Calculated properties

AlB2-type MnB2 (P6/mmm), +3.38% shear strain between [0001] and [11-20]
functional: PBEsol+DMFT
highest long-lived on-site d-electron moment in the paramagnetic (PM) phase: 1.799 Bohr magnetons
instantaneous d-shell moment (maximum over sites): 2.490 Bohr magnetons

trigonal Y2LaNC2 (P-3m1, trigonal)
functional: DFT (r2SCAN)
remark: without LO-TO splitting
highest-frequency Γ mode without LO–TO splitting: 473 cm⁻¹

Sr2LaYAg2Se6 (Cm)
functional: DFT (r2SCAN)
remark: without LO-TO splitting
highest-frequency Γ mode without LO–TO splitting: 193 cm⁻¹

tetragonal InSc2N3 (I4/mmm, tetragonal), biaxially strained by +1.5% in the (001) plane
functional: PET-MAD-S 1.6 (machine-learned potential)
E_strain: 5.623 meV/atom
half-trace of the in-plane stress tensor (compression negative): 4.915 GPa

HfOsCoGa (F-43m), on the lattice of HfFeCoGa
functional: DFT (PBEsol)
remark: without LO-TO splitting
highest-frequency Γ mode without LO–TO splitting: 252 cm⁻¹

rock-salt InAs (Fm-3m, cubic), +2% (001) biaxial strain, out-of-plane dimension fixed
functional: HISS
remark: without LO-TO splitting
highest-frequency Γ mode without LO–TO splitting: 115 cm⁻¹
lab value: unstrained InAs (F-43m): highest zone-centre phonon = 216.3 cm⁻¹ (Raman line scan)

rhombohedral AlScBi2O6 (R3, rhombohedral), +1.5% (0001) biaxial strain, out-of-plane dimension fixed
functional: r²SCAN+D3(BJ)
E_strain: 5.989 meV/atom
half-trace of the in-plane stress tensor (compression negative): 5.028 GPa

tetragonal Al2S3 (I41md, tetragonal)
functional: PET-OMat-S (machine-learned potential)
mean atomic volume: 24.5 Å^3/atom